Computed values

PBE run on orthorhombic PdSe2 (Pbca) finished: volume = 24.9 Å³ per atom [experiment: volume = 21.20 Å³/atom (diffraction)]
revTPSS run on RbY(TeO₃)₂ (Pnma, #62) finished: lattice constant a = 13.729 Å, lattice constant b = 6.069 Å, lattice constant c = 8.925 Å [experiment: a = 13.728, b = 6.041, c = 8.632 Å (298 K, diffraction, on the paper's own axes)]